We ran PBE+D3 on GeSiO$_4$ (space group Fmmm) and found that its theoretical minimum direct band gap is 3.547 eV.
When CrNiC$_2$O$_6$ (space group R-3) is calculated with vdW-DF-cx, the DOS within ~0.2 eV of E$_F$ is 0.494 states/eV per atom, the spin polarization near the Fermi level is 100 % and the maximum atom-resolved spin moment is 3.266 Bohr magnetons.
When Ga$_2$AlN$_3$ (space group P3m1) (P3m1-ordered, unlike-pair fraction 33%) is calculated with PET-OMAD-S (machine-learned potential), the formation energy is -0.9 eV per atom.
When GeSi$_3$ (space group Cmcm) is calculated with GFN1-xTB (tight binding), the V/N is 23 A^3/atom.
We ran r2SCAN meta-GGA on Ca$_4$HfN$_4$ (space group P-1) (under biaxial strain of -2% in the (100) plane) and found that its conduction-band effective mass is 0.43 m₀.
We ran revTPSS on Mo$_4$SSe$_5$Te$_2$ (space group Pm) (uniaxially strained by -2.25% along [010]) and found that its theoretical E$_g$ is 0.5 eV.
We ran DFT (PBE) on α-germanium telluride (space group R3m) (under biaxial strain of +0.8% in the (0001) plane) and found that its strain energy is 0.842 meV per atom and its avg. in-plane stress (+ = tension) is 0.694 GPa.
We ran DFT (PBEsol) on IrAl3 (space group Pmm2) and found that its formation energy is -0.4 eV per atom.
When In3AlO6 (space group R3) (-3.6% biaxial strain in the (0001) plane) is calculated with DFT (PBEsol), the V/N is 11 A^3/atom.
We ran DFT-LDA on GeSnO$_2$ (space group P4mm) (lattice fixed to that of CdSnO$_2$) and found that its theoretical minimum direct band gap is 1.690 eV.
We ran Stillinger-Weber (force field) on CdZnS$_2$ (space group P3m1) (under biaxial strain of +1.2% in the (0001) plane) and found that its strain energy is 3.059 meV per atom and its avg. in-plane stress (+ = tension) is 1.808 GPa.
We ran SevenNet-0 (machine-learned potential) on Sr$_2$NbTiO$_6$ (space group P4/mmm) and found that its V/N is 13 A^3/atom.
When Mg$_4$As$_2$Se (space group P-6m2) is calculated with optB88-vdW, the V/N is 28 A^3/atom.
When Hf$_2$Zr$_4$C$_3$N$_3$ (space group Cm) is calculated with r2SCAN meta-GGA, the DOS within ~0.4 eV of E$_F$ is 0.243 states/eV per atom.
When CuZn$_2$GaSe$_4$ (space group R3m) is calculated with DFT-LDA, the V/N is 22 A^3/atom.
Experimentally, unstrained SiO2 (P41212) has a volume of 14.40 Å³/atom (338 K, diffraction). When α-cristobalite silica (space group P4$_1$2$_1$2) (uniaxially strained by +1% along [001]) is calculated with SevenNet-l3i5 (machine-learned potential), the V/N is 16 A^3/atom.
When ZnHfSi$_2$O$_7$ (space group C2) is calculated with DFT (PBE), the conduction-band effective mass is 0.48 m₀.
We ran HSE06@PBE on PZO (space group Pnma) and found that its theoretical E$_g$ is 3.8 eV.
We ran PET-MAD-S 1.6 (machine-learned potential) on Cd2SeTe (space group P-4m2) (+1% biaxial strain in the (001) plane) and found that its V/N is 32 A^3/atom.
We ran DFT (PBE) on HfSnSi$_2$O$_8$ (space group I-4m2) (under biaxial strain of -1.2% in the (001) plane) and found that its theoretical minimum direct band gap is 2.765 eV.
We ran DFT (PBEsol) on TiTaRuCo$_5$ (space group Pmm2) and found that its V/N is 12 A^3/atom.
As measured, BaSnO3 (Pm-3m) has a volume of 13.87 Å³/atom (diffraction). We ran DFT (PBEsol) on cubic barium stannate and found that its V/N is 14 A^3/atom.
We ran MACE-MPA-0 (machine-learned potential) on Ge$_2$CdZnO$_4$ (space group Cm) and found that its softest optical mode frequency at q = 0 (negative if unstable) is 46.59 cm-1.
When Mg$_4$MnO$_5$ (space group R-3m) is calculated with PBE+U, the magnetic moment is 0.5 μB/atom.